First-principles data

Q: What does optB86b-vdW give for Au3Zn (Immm)?
A: The atomic volume is 16.7 Å³ per atom.
In the lab, Au3Zn (Cmce) shows a volume of 16.26 Å³/atom (diffraction).

Q: What does GGA-PBEsol give for LaPt2Ga (P63/mmc) (remark: doubtful)?
A: The average DOS within approximately ±0.2 eV of the Fermi level is 0.462 states/eV per atom.

Q: What does MS0 give for V2Ti2O7 (C2/m)?
A: The maximum atom-resolved spin moment is 1.846 Bohr magnetons.

Task: estimate the SevenNet-l3i5 (machine-learned potential) result for Ni2GaSnAl (P21/m).
Answer: formation enthalpy -0.41 eV/atom

Q: What does sX-LDA give for MgPt2Al (P4/mmm)?
A: The computed band gap is 0.00 eV.

Q: What does GGA-PBEsol give for copper(II) chromate (Cmcm) (remark: doubtful: this method may have relaxed the cell to another structure than the given one)?
A: The average DOS within approximately ±0.4 eV of the Fermi level is 0.425 states/eV per atom.

Task: estimate the GGA-PBEsol result for ZnSn2Se3 (I4/mmm) (remark: without LO-TO splitting).
Answer: highest-frequency Γ mode without LO–TO splitting 195 cm^-1

Task: estimate the SevenNet-0 (machine-learned potential) result for Pt4Cd3Al (I4/mmm).
Answer: elastic stiffness coefficient c44 36.72 GPa, ν (Hill average) 0.449, longitudinal acoustic velocity (polycrystalline average) 3.507 km s⁻¹, aggregate shear-wave velocity VS 1.067 km s⁻¹ and Debye characteristic temperature from elastic data 140.9 K

Q: What does HSE give for Y3AlTe6 (R-3) (at 1 GPa)?
A: The cell length a is 7.388 Å, the unit-cell edge length c is 20.02 Å, the mass density is 5.576 g/cm3, the mean nearest-neighbor separation is 2.876 Å, the shortest bond length from Te to its first coordination sphere is 2.803 Å and the maximum distance from Te to its first-shell neighbors is 3.072 Å.

Q: What does GGA-PBEsol give for TlCrF6 (R-3)?
A: The atomic volume is 13.6 Å³ per atom.

Task: estimate the r2SCAN+D3(BJ) result for HfZr3STe7 (P3m1) (-0.8% biaxial strain in the (0001) plane).
Answer: cell length a 3.906 Å, unit-cell edge length c 26.71 Å, mass density 6.482 g/cm3, mean nearest-neighbor separation 2.834 Å, shortest bond length from Hf to its first coordination sphere 2.866 Å and maximum distance from Hf to its first-shell neighbors 2.866 Å

Task: estimate the PBEsol+SOC result for Ba2PrRuO6 (P4/mmm) (+4.5% uniaxial strain along [100]) (remark: doubtful: the run may have ended in a false, metastable or unconverged electronic or spin state).
Answer: magnetic moment per atom 0.14 μB per atom

Q: What does vdW-DF give for C8H18N2O4 (C2/m) (remark: doubtful)?
A: The conduction-band effective mass is 5.16 m_0.

Q: What does PBEsol+SOC give for Co3Pt2 (P-3m1) (-0.75% biaxial strain in the (0001) plane)?
A: The magnetic moment per atom is 1.07 μB per atom.

Q: What does GGA-PBEsol give for MnGeSe3 (Cmcm)?
A: The atomic volume is 20.1 Å³ per atom.

Q: What does HSE give for Ca2HfTiO6 (I4/m)?
A: The atomic volume is 12.0 Å³ per atom.

Q: What does r²SCAN give for GaB2NSb2 (P3m1)?
A: The formation enthalpy is 0.15 eV/atom.

Task: estimate the SevenNet-0 (machine-learned potential) result for NiZn2O4 (Imma) (-2.25% biaxial strain in the (010) plane).
Answer: E_strained − E_unstrained 7.374 meV atom⁻¹ and direction-averaged in-plane stress σip (positive for tension) -4.973 GPa

Task: estimate the HLE17 result for SrO2 (Pnma) (+1% biaxial strain in the (010) plane).
Answer: direction-averaged hole mass mh (harmonic mean) 2.011 m_0

Task: estimate the HSE result for silver thioarsenate (Pmn21) (-1% biaxial strain in the (100) plane).
Answer: cell length a 8.002 Å, unit-cell parameter b 6.920 Å, unit-cell edge length c 6.589 Å, mass density 4.795 g/cm3, mean nearest-neighbor separation 2.313 Å and shortest bond length from Ag to its first coordination sphere 2.528 Å
When Ag3AsS4 (Pmn21) is measured, a = 7.801, b = 6.973, c = 6.567 Å (diffraction, on the paper's own axes).

Q: What does HSE give for Ba2MnSe4 (Fmmm) (-2% uniaxial strain along [100]) (remark: not the ground state)?
A: The maximum atom-resolved spin moment is 3.823 Bohr magnetons.

Task: estimate the GGA-PBEsol result for YGaO3 (Imma).
Answer: VRH shear modulus G 63.91 GPa, E_VRH 171.6 GPa, ν (Hill average) 0.343, longitudinal acoustic velocity (polycrystalline average) 6.548 km s⁻¹ and aggregate shear-wave velocity VS 3.202 km s⁻¹

Q: What does HSE give for Ag2ZrSe3 (Cmc21)?
A: The computed band gap is 1.32 eV.

Q: What does r²SCAN give for HfZr6In (Amm2)?
A: The cell length a is 8.914 Å, the unit-cell parameter b is 6.416 Å, the unit-cell edge length c is 19.20 Å, the mass density is 7.629 g/cm3, the mean nearest-neighbor separation is 3.143 Å and the shortest bond length from Zr to its first coordination sphere is 3.120 Å.